DFT results

| Formula | Space group | Case | experiment | Functional | Theoretical smallest direct gap [eV] |
|---|---|---|---|---|---|
| In3Al2P5 (010) surface | Cm | 4.0 Å thin film | In3Al2P5 (alloy, P63mc): band gap 2.23 eV (nanostructure, 300 K, photoluminescence) | HSE | 2.855 |
| GeBi2S2Te2 | R3m | - | - | HSE | 1.219 |